DFT results

[r²SCAN] La5IrIn2 [Pbam]: hyperbolic bandwidth = 0.00 eV, CIELAB chroma C*ab = 9, L* = 78, a* value = -2, colour coordinate b* = 9, plasma energy (minimum over polarisation directions) = 2.03 eV
[PBEsol, with HSE06's band energies] MgGa2SnN4 [I-42m]: acoustic scattering fraction of the p-type resistivity ρac/ρ (nearest 5%) = 35 %, hole transport relaxation time τh = 41 fs, hole mobility parallel to the c axis of a uniaxial crystal = 57 cm²/Vs, μh (best axis, full matrix elements) = 57 cm²/Vs, thermopower magnitude at a hole density of 10¹⁸ cm⁻³ from the same model = 580 μV/K, hole density-of-states effective mass (HSE06 bands) = 2.30 m₀
[HSE06 with spin-orbit coupling where it matters, at 300 K] Sr3Ge2P4 [P21/c]: HSE06 electron DOS mass = 1.64 m₀
[Boltzmann transport with scattering in proportion to the density of states (r2SCAN's bands fitted to HSE06's, with spin-orbit coupling)] ordered CdSnAs0.5P1.5 [C2], temperature: 900, bands: hse06, doping: 19: Seebeck coefficient α at 900 K for 10¹⁹ cm⁻³ electron doping with relaxation time τ ∝ 1/DOS = -79 μV/K, p-type Seebeck coefficient S (10¹⁹ cm⁻³, 900 K, DOS-proportional scattering) = 330 μV/K
[the static χ⁽²⁾, static, by perturbation theory] ErCl3 [P63/mmc]: largest static nonlinear optical coefficient d for parallel polarisations = 0.00 pm/V, powder average of the second-order non-linear coefficient d at zero frequency = 0.00 pm/V
[r²SCAN] potassium pentafluoroaluminate [P4/mmm]: magnetic moment per atom = 0.00 μB/atom
[HSE] Gd3AlS6 [Cmc21]: calculated energy band gap = 3.13 eV
[r²SCAN] Mg2InPN4 [Pmn21]: D_calc = 4.38 g/cm^3, ΔE vs. competing phases = 8 meV/atom, atomisation energy per atom = 4.41 eV/atom
[MPB, on r2SCAN with the gap of G0W0 from r2SCAN] CsSnS3 [P-1], gap: G0W0, wavelength: 450, height: 90: minimum center-to-center spacing of two waveguides at a wavelength of 450 nm = 650 nm
[HSE] NaNbSe2 [P63/mmc]: calculated min. direct gap = 1.57 eV
[r²SCAN] ScHf (11-22) surface [P-6m2]: surface energy per unit area = 1.73 J m-2
[r²SCAN] Ce6WO12 [R-3]: D_calc = 7.00 g/cm^3, ΔE vs. competing phases = 44 meV/atom, atomisation energy per atom = 6.95 eV/atom
[r2SCAN's bands fitted to HSE06's (with spin-orbit coupling)] chalcopyrite cadmium germanium phosphide, temperature: 600, bands: hse06, carriers: electrons, doping: 19: Eg of the adopted band structure in HSE06 with spin-orbit interaction = 1.68 eV
[GW (G0W0 from r2SCAN)] ordered Mg0.25Zn0.75Te [I-42m], start: r²SCAN: calculated energy band gap = 2.88 eV; vs measured: Mg0.25Zn0.75Te (alloy, F-43m): band gap 2.4 eV (UV-vis-NIR transmittance)
[r2SCAN+rVV10] Sc2AsSe [P63/mmc]: atomic volume = 20.4 Å^3/atom
[AMSET without the carriers' screening of phonons (r2SCAN's bands fitted to HSE06's, with spin-orbit coupling)] ordered ZnGe0.5Si0.5As2 [I-4]: AMSET thermopower at n = 10¹⁹ cm⁻³ and T = 900 K = -350 μV/K, electron POP scattering rate at 900 K (undoped crystal) = 28.2 per ps, POP share of the total electron scattering rate at 900 K (pure crystal) = 76 %, electrical conductivity σ calculated with AMSET for 10¹⁹ cm⁻³ electron doping at 900 K = 193 S/cm